Calculated properties

compound	space group	case	theory	result	experiment
CsLiSe	P4/nmm	-	HSEsol	calculated band gap 3.26 eV	-
RbKPdI<sub>6</sub>	I-4	-	HSEsol	net moment 0.00 μB per atom	-
CaFe2O4-type NaAlGeO<sub>4</sub>	-	non-spin-polarized	r2SCAN	density 4.74 g/cm³; cohesive energy 5.24 eV/atom	-
La<sub>2</sub>MgSi<sub>2</sub>	P4/mbm	-	PBE	density 4.70 g/cm³; energy above competing phases -61 meV/atom; cohesive energy 4.48 eV/atom; states at Fermi level 0.43 per eV per atom	-
TaSi<sub>2</sub>PN<sub>6</sub>	P-1	-	r2SCAN	density 6.27 g/cm³; energy above competing phases 109 meV/atom; cohesive energy 5.88 eV/atom	-
CoPt	P63/mmc	-	PBE	largest atomic moment 1.96 μB; magnetisation 0.94 T; size of the spin polarisation at Fermi level 65 %; lead of parallel spins over the best other order 61 meV per magnetic atom	CoPt (L1_0, P4/mmm): saturation magnetisation = 1.01 T (298 K); CoPt (P4/mmm): ordered moment = 1.7 μB (for Co, on a powder)
Ta<sub>2</sub>WTe	P4/nmm	-	PBE	net moment 0.00 μB per atom	-
K<sub>2</sub>CaZnF<sub>6</sub>	Fm-3m	-	HSE06	calculated band gap 7.75 eV	-
Tl4TaS4Br	I-4	-	rev-vdW-DF2	energy of formation -0.71 eV per atom	-
K<sub>2</sub>OsO<sub>2</sub>(OH)<sub>4</sub>	I4mm	-	r²SCAN+rVV10	net moment 0.00 μB per atom	-
EuNiPt	P6<sub>3</sub>/mmc	-	PBE	volume 20.7 Å³ per atom	-
wurtzite cadmium selenide	P6<sub>3</sub>mc	gap: G0W0, wavelength: 589, thickness: 500	r²SCAN+rVV10	calculated Kane energy of the transition across the least direct gap 6.68 eV	-
AuTe2Br	Cmcm, #63	-	optB86b-vdW	density 7.74 g/cm³; energy above competing phases -37 meV/atom; states at Fermi level 0.10 per eV per atom	-
TiMnSi	Pnma	-	r2SCAN	net moment 0.00 μB per atom	-
germanium telluride (GeTe)	P6<sub>3</sub>/mmc	-	r²SCAN+D4	density 6.28 g/cm³; states at Fermi level 0.29 per eV per atom	GeTe (R3m): density = 6.2 g/cm³
Ti<sub>2</sub>TcO<sub>6</sub>	P-31m	-	r²SCAN+U	largest atomic moment 1.39 μB; magnetisation 0.00 T; lead of parallel spins over the best other order -295 meV per magnetic atom	-